Calculated properties

Q: What does LAK give for corundum-type V2O3 [R-3c]?
A: The longitudinal velocity of sound is 8.47 km/s, the shear wave velocity is 4.59 km/s and the TD is 699 K.
In experiments on it, the longitudinal speed of sound is 7.517 km/s (α-Al2O3 type (trigonal), single crystal, 273 K, Hill average, ultrasonic pulse), the transverse speed of sound is 4.058 km/s (α-Al2O3 type (trigonal), single crystal, 273 K, Hill average, ultrasonic pulse) and the Debye temperature is 621.3 K (α-Al2O3 type (trigonal), single crystal, 273 K, from elastic constants, from Hill average moduli, ultrasonic pulse).

Q: What does RPBE give for PtTe [R-3m]?
A: The longitudinal velocity of sound is 2.23 km/s, the shear wave velocity is 1.22 km/s and the TD is 128 K.

Q: What does revTPSS give for zeta-Fe2N-type V2C?
A: The longitudinal velocity of sound is 8.54 km/s, the shear wave velocity is 4.65 km/s and the TD is 700 K.
Experimentally, VC0.5 (alloy, orthorhombic, Pbcn) has a Debye temperature of 490 K (calorimetric).

Task: estimate the optB86b-vdW result for rock-salt NbC [Fm-3m].
Answer: longitudinal velocity of sound 8.70 km/s, shear wave velocity 5.19 km/s and TD 760 K
As measured, NbC (Fm-3m) has a Debye temperature of 761 K (calorimetric, per gram-atom of alloy, low-temperature heat capacity).

Task: estimate the OFR2 result for NaI [Fm-3m].
Answer: longitudinal velocity of sound 2.86 km/s, shear wave velocity 1.62 km/s and TD 166 K
In experiments on it, the longitudinal speed of sound is 2.72 km/s (298 K), the transverse speed of sound is 1.518 km/s (NaCl structure, polycrystal, derived from elastic constants and density, VRH average) and the Debye temperature is 164 K (rocksalt, calorimetric, low-temperature limit).

Task: estimate the LAK result for marshite (CuI).
Answer: longitudinal velocity of sound 3.26 km/s, shear wave velocity 1.61 km/s and TD 174 K
When CuI (F-43m) is measured, the longitudinal speed of sound is 2.797 km/s (zincblende, single crystal, 300 K, Hill average of single-crystal constants, ultrasonic pulse) and the Debye temperature is 181 K (zincblende).

Task: estimate the BLYP result for OsCa3LiO6 [R-3c].
Answer: longitudinal velocity of sound 5.59 km/s, shear wave velocity 3.11 km/s and TD 436 K

Task: estimate the GGA-PBEsol result for orpiment (As2S3) [P21/c].
Answer: longitudinal velocity of sound 3.19 km/s, shear wave velocity 1.95 km/s and TD 206 K
Measurements on As2S3 (amorphous) find a longitudinal speed of sound of 2.6 km/s (298 K), a transverse speed of sound of 1.49 km/s (290 K) and a Debye temperature of 171 K (from elastic constants, sound velocities).

Task: estimate the GGA-PBE result for alpha-Bi2Te3.
Answer: longitudinal velocity of sound 1.97 km/s, shear wave velocity 1.21 km/s and TD 108 K
In experiments on it, the longitudinal speed of sound is 2600 m/s, or 2.6 km/s (bulk reference value), the transverse speed of sound is 1.55 km/s (polycrystal, 300 K, resonant ultrasound) and the Debye temperature is 155 K (calorimetric, near 0 K, from T^3 law).

Task: estimate the MS2 result for scheelite WCaO4.
Answer: longitudinal velocity of sound 4.58 km/s, shear wave velocity 2.39 km/s and TD 336 K
When it is measured, the longitudinal speed of sound is 4.616 km/s (tetragonal, 293 K, Hill average of measured adiabatic single-crystal elastic constants), the transverse speed of sound is 2.472 km/s (tetragonal, 293 K, Hill average of measured adiabatic single-crystal elastic constants) and the Debye temperature is 349.1 K (tetragonal, 293 K, from elastic constants, Hill average of single-crystal elastic constants).

Q: What does vdW-DF-cx give for Os [P63/mmc]?
A: The longitudinal velocity of sound is 5.95 km/s, the shear wave velocity is 3.51 km/s and the TD is 480 K.
As measured, it has a longitudinal speed of sound of 5750 m/s (polycrystal, 293 K), a transverse speed of sound of 3340 m/s (hcp) and a Debye temperature of 500 K (0 K).

Q: What does r2SCAN meta-GGA give for FeSi2 [Cmce]?
A: The longitudinal velocity of sound is 8.81 km/s, the shear wave velocity is 5.39 km/s and the TD is 769 K.
Measurements on it find a Debye temperature of 630 K (0 K, calorimetric, heat capacity).